Simulation summary

At the HISS+SOC level, InAl₃P₂SbAs (Amm2) shows a calculated band gap of 0.76 eV.
At the r²SCAN level, the barium silver arsenide Ba₂AgAs (R-3m) shows an elastic constant C13 of 15.66 GPa, an elastic constant C33 of 26.28 GPa, an elastic constant C44 of 15.03 GPa, a Poisson's ratio (Hill average) of 0.264, a longitudinal speed of sound in a polycrystal of 2.844 km/s and a transverse speed of sound in a polycrystal of 1.611 km/s.
At the MEAM (force field) level, wurtzite AlN (+1.5% shear strain between [0001] and [1-100]) shows an energy relative to the unstrained cell of 0.506 meV/atom and a shear stress of 1.035 GPa.
According to DFT-LDA, Ba2YSbO6 (R-3) has an energy of formation of -3.12 eV/atom.
At the GGA-PBEsol level, TiAgAl (Immm) shows a phonon-limited resistivity at 300 K of 42.3 μΩ cm.
At the RPA@r2SCAN level, CdGeN₂ (I-42d) shows an energy of formation of -0.06 eV/atom.
At the GGA-PBEsol level, rhombohedral KNbO3 (R3m) (+2% biaxial strain in the (11-20) plane, other dimensions held) (remark: without LO-TO splitting) shows a top optical phonon of 588 cm-1. Experiment gives unstrained KNbO3 (R3m) a highest zone-centre phonon of 600 cm⁻¹ (A1(TO) frequency).
At the r²SCAN level, GeO₂ (I-4m2) shows a volume of 17.1 Å³/atom. Experiment gives GeO2 (P42/mnm) a volume of 9.21 Å³/atom (diffraction).
At the MN15-L level, BeCN2 (I-4m2) shows a mean electron mass of 0.62 m_e.
According to DFT-LDA, BaSiSe₃ (C2/m) (remark: doubtful) has a mean electron mass of 0.68 m_e.
At the HSE12s level, the cobalt indium nitride Co₃InN (Pm-3m) shows a calculated band gap of 0.00 eV.
According to SCAN+rVV10, VTiS₃Se (P3m1) has a calculated band gap of 0.00 eV.